{"formula": "CsPbSnBr5", "sg": "Fmmm", "xc": "HSE06@PBE", "computed electronic band gap [eV]": 3.36}
{"formula": "wurtzite AlAs", "sg": "P63mc", "xc": "HSE06", "computed electronic band gap [eV]": 2.40, "lab value": "AlAs (F-43m): band gap = 2.16 eV (approximate)"}
{"formula": "Lu4P2O3", "sg": "P-6m2", "xc": "PBE", "computed electronic band gap [eV]": 0.00}
{"formula": "SrHfO3", "sg": "Imma", "xc": "rev-vdW-DF2", "computed electronic band gap [eV]": 4.02, "lab value": "SrHfO3 (cubic perovskite, Pm-3m): band gap = 6.1 eV"}
{"formula": "LiNa2CuSe2", "sg": "P-6m2", "xc": "PW91", "computed electronic band gap [eV]": 0.46}
{"formula": "cubic K2SnBr6", "case": "-1.5% biaxial strain parallel to (110)", "xc": "HSE06", "computed electronic band gap [eV]": 2.21}
{"formula": "NiS", "sg": "Fm-3m", "xc": "HSEsol", "computed electronic band gap [eV]": 0.00, "lab value": "NiS (hexagonal NiAs-type, low-temperature phase, P63/mmc): band gap = 0.15 eV (single crystal, optical reflectivity)"}
{"formula": "monoclinic ZnWO4", "case": "uniaxial strain ε = +2% along [010]", "xc": "PBE", "computed electronic band gap [eV]": 2.80}
{"formula": "MoS2", "case": "isolated sheet, both in-plane lattice constants changed by +1.6%", "xc": "AM05", "computed electronic band gap [eV]": 1.49}
{"formula": "matlockite-type SrFCl", "sg": "P4/nmm", "xc": "PW91", "computed electronic band gap [eV]": 5.95}
{"formula": "Ca2ZrTiO4S2", "sg": "I4mm", "xc": "HSE06", "computed electronic band gap [eV]": 3.45}
{"formula": "NaLiTaNbO6", "sg": "R3", "case": "+3.6% uniaxial strain along [0001], other dimensions held", "xc": "HSE06@PBE", "computed electronic band gap [eV]": 6.22}
{"formula": "Ge4SSe2Te", "sg": "Pm", "xc": "HSE06@PBE", "computed electronic band gap [eV]": 1.01}
{"formula": "In2AlP2As", "sg": "P3m1", "case": "at a pressure of 6 GPa", "xc": "TASK", "computed electronic band gap [eV]": 1.83}
{"formula": "ZrRuC", "sg": "P-62m", "case": "+1.2% biaxial strain parallel to (11-20)", "xc": "PBEsol", "computed electronic band gap [eV]": 0.00}
{"formula": "In2GaAlS6", "sg": "R3", "case": "R3 order with 12% unlike pairs", "xc": "PBEsol", "computed electronic band gap [eV]": 0.87}
{"formula": "AlBNP", "sg": "P-6m2", "case": "lattice fixed to that of GaBNP", "xc": "LDA", "computed electronic band gap [eV]": 0.74}
{"formula": "SnPbSSe", "case": "isolated sheet", "xc": "HSE06", "remark": "doubtful", "computed electronic band gap [eV]": 1.39}
{"formula": "GaAl", "sg": "R-3m", "case": "-2% biaxial strain parallel to (0001)", "xc": "PBEsol", "computed electronic band gap [eV]": 0.00}
{"formula": "WS3", "sg": "Pm-3m", "case": "(001) in-plane biaxial strain of +4.5%, no out-of-plane cell relaxation", "xc": "optB88-vdW", "computed electronic band gap [eV]": 0.00}
{"formula": "Sn2Sb2SeTe4", "sg": "Cm", "xc": "PBEsol", "computed electronic band gap [eV]": 0.00}
{"formula": "nevskite (BiSe)", "sg": "P-3m1", "case": "(0001) in-plane biaxial strain of +1.6%, no out-of-plane cell relaxation", "xc": "PBE+D3(BJ)", "computed electronic band gap [eV]": 0.00}
{"formula": "AuCu5Sn6", "sg": "P-3m1", "case": "+1.5% uniaxial strain along [0001]", "xc": "r²SCAN", "computed electronic band gap [eV]": 0.00}
{"formula": "CsICl2", "sg": "R-3m", "case": "strained +4.5% in shear between [0001] and [1-100]", "xc": "PBE+D3", "computed electronic band gap [eV]": 2.00}
{"formula": "K2MgCrF6", "sg": "I4/mmm", "case": "at a pressure of 5 GPa", "xc": "B3LYP", "computed electronic band gap [eV]": 4.17}
{"formula": "TlScS2", "sg": "P63/mmc", "xc": "r²SCAN", "computed electronic band gap [eV]": 1.14, "lab value": "band gap = 1.51 eV (optical)"}
{"formula": "CuPt-ordered In2AsSb", "sg": "R3m", "xc": "HSE06", "computed electronic band gap [eV]": 0.00, "lab value": "InAs0.50Sb0.50 (alloy, zinc blende, F-43m): band gap = 0.11 eV (film, 5 K, magneto-infrared transmission)"}
{"formula": "AlCrO3", "sg": "R3c", "xc": "HSE06", "computed electronic band gap [eV]": 4.60}
{"formula": "B8 BaO", "xc": "GW (G0W0@PBE)", "computed electronic band gap [eV]": 3.59, "lab value": "BaO (Fm-3m): band gap = 3.8 eV"}
{"formula": "TiO2", "sg": "P6_422", "xc": "HSE06", "computed electronic band gap [eV]": 5.07, "lab value": "TiO2 (anatase, I41/amd): band gap = 3.2 eV (bulk value)"}
{"formula": "FeCo", "sg": "R-3m", "xc": "PBE", "computed electronic band gap [eV]": 0.00, "lab value": "FeCo (phase not stated): band gap = 0 eV (metallic, no gap)"}
{"formula": "ZrAgZnC2", "sg": "I-4m2", "case": "(001) in-plane biaxial strain of -2.4%, no out-of-plane cell relaxation", "xc": "r²SCAN", "computed electronic band gap [eV]": 0.00}